DFT results

At the HSE06 level, V_Co^× (next to 1 Al and 7 Ga) in AlCo6Ga5 (space group No. 65) (36-site supercell) shows a near-Fermi-level density of states (DOS, window half-width ≈ 0.4 eV) of 0.223 states/eV per atom. According to r²SCAN+SOC, V_Ga^× (site 4 of 6) in Ga6N5Sb (space group No. 6) (24-atom supercell, referenced to the pure elements) has a formation energy of 4.0 eV. At the WC level, the Mg3Rh4W(1 0 0) surface (space group No. 139) (t_film = 8.7 Å) shows a near-Fermi-level density of states (DOS, window half-width ≈ 0.2 eV) of 0.503 states/eV per atom. At the r2SCAN level, the Al5PRu6(0 0 1) surface (space group No. 71) (t_film = 12.5 Å) shows a mean nearest-neighbour distance of 2.503 Å, a slab thickness between the outermost nuclei of 10.74 Å and a shortest interatomic distance of 2.414 Å. At the LDA level, the Ag2BaPd(11-20) surface (space group No. 166) (t_film = 9.3 Å) shows an electron work function of 3.4 eV. According to r²SCAN+rVV10+SOC, the C3HfZr2(10-10) surface (space group No. 164) (t_film = 5.7 Å) has a γ_surf of 4.2 J/m². At the PBEsol+SOC level, the NiO3Si(0 0 1) surface (space group No. 15) (t_film = 4.9 Å) shows a net magnetization of 0.4 μB/atom. According to PBEsol, Ge_Ga in F8Ga2Ti (space group No. 12) (1-in-6 replacement) has a total spin magnetic moment of the cell of 1 μB and a largest local spin magnetic moment μ_spin of 0.424 μB. According to HISS, H_i^× in CaPt2Zn (space group No. 12) (36-site supercell) has a near-Fermi-level density of states (DOS, window half-width ≈ 0.4 eV) of 0.254 states/eV per atom. At the r2SCAN level, CuPt2Ti (space group No. 123) shows a near-Fermi-level density of states (DOS, window half-width ≈ 0.4 eV) of 0.404 states/eV per atom. According to r2SCAN, AlAuSc (space group No. 190) has a lattice parameter along the a axis of 7.131 Å, a unit-cell parameter c of 7.536 Å, a mass per unit volume of 8.072 g/cm^3, a mean nearest-neighbour distance of 2.717 Å and an average distance from Au to its 9 nearest neighbors of 2.780 Å. Experiment gives it a = 7.229, c = 7.242 Å (single crystal, 295 K, single-crystal X-ray diffraction). At the BEEF-vdW level, the (11-20) surface of BaMoF6 (space group R-3m) (7.5 Å film) shows a net magnetization of 0.2 μB/atom. At the rev-vdW-DF2 level, Sc3SeTe (space group No. 11) shows a near-Fermi-level density of states (DOS, window half-width ≈ 0.2 eV) of 0.940 states/eV per atom. At the r²SCAN+SOC level, Te_Se (site 2 of 2) in IrLa6P2Se3 (space group No. 2) (1-in-9 replacement) (remark: doubtful: it includes the strain energy of another functional's geometry) shows a substitutional energy of 1.0 eV. According to PBEsol, In3Ru (space group No. 62) has a near-Fermi-level density of states (DOS, window half-width ≈ 0.4 eV) of 0.379 states/eV per atom. At the r2SCAN level, a free-standing 2D crystal of O5PV (space group No. 129) (2L) shows a CBM depth below vacuum of 6.1 eV. At the PBEsol level, Pb6Se5Te (space group No. 164) shows an elastic stiffness c33 of 74.14 GPa, an elastic stiffness c44 of 47.32 GPa, a Poisson's ratio (Voigt–Reuss–Hill average) of 0.261, a vL (polycrystal) of 3.303 km/s, a polycrystalline shear wave velocity of 1.878 km/s and a Debye characteristic temperature from elastic data of 201.8 K. At the PET-MAD-S 1.6 (machine-learned potential) level, AuS2ScSeSn (space group No. 63) shows an isotropic shear modulus μ (Hill approximation) of 19.58 GPa, an E_Hill of 51.85 GPa, a Poisson's ratio (Voigt–Reuss–Hill average) of 0.324, a vL (polycrystal) of 3.535 km/s, a polycrystalline shear wave velocity of 1.802 km/s and a Debye characteristic temperature from elastic data of 211.0 K. At the HSE06 level, the (101) surface of Mg2TaPt3 (space group P4/mmm) (11.1 Å film) shows a near-Fermi-level density of states (DOS, window half-width ≈ 0.2 eV) of 0.350 states/eV per atom. According to PBEsol, AlGaIn2Se6 (space group No. 15) has a lowest zone-centre optic mode frequency (negative when imaginary) of 28.73 cm-1. At the PET-OMat-S (machine-learned potential) level, HfMoSi4Ti4 (space group No. 83) shows an average volume per atom of 16 Å^3/atom. At the r²SCAN+SOC level, Al_Au in Au3Cu (space group No. 221) (1-in-24 replacement) shows a near-Fermi-level density of states (DOS, window half-width ≈ 0.4 eV) of 0.306 states/eV per atom. According to r2SCAN, Co_Cu (9-fold site) in Cu8Ni4Sr (space group No. 139) (Co doping level: 6.25%) (remark: doubtful) has a total spin magnetic moment of the cell of 2.64 μB. At the SG4 level, YRuRh2C (space group Cmmm) shows a near-Fermi-level density of states (DOS, window half-width ≈ 0.4 eV) of 0.551 states/eV per atom.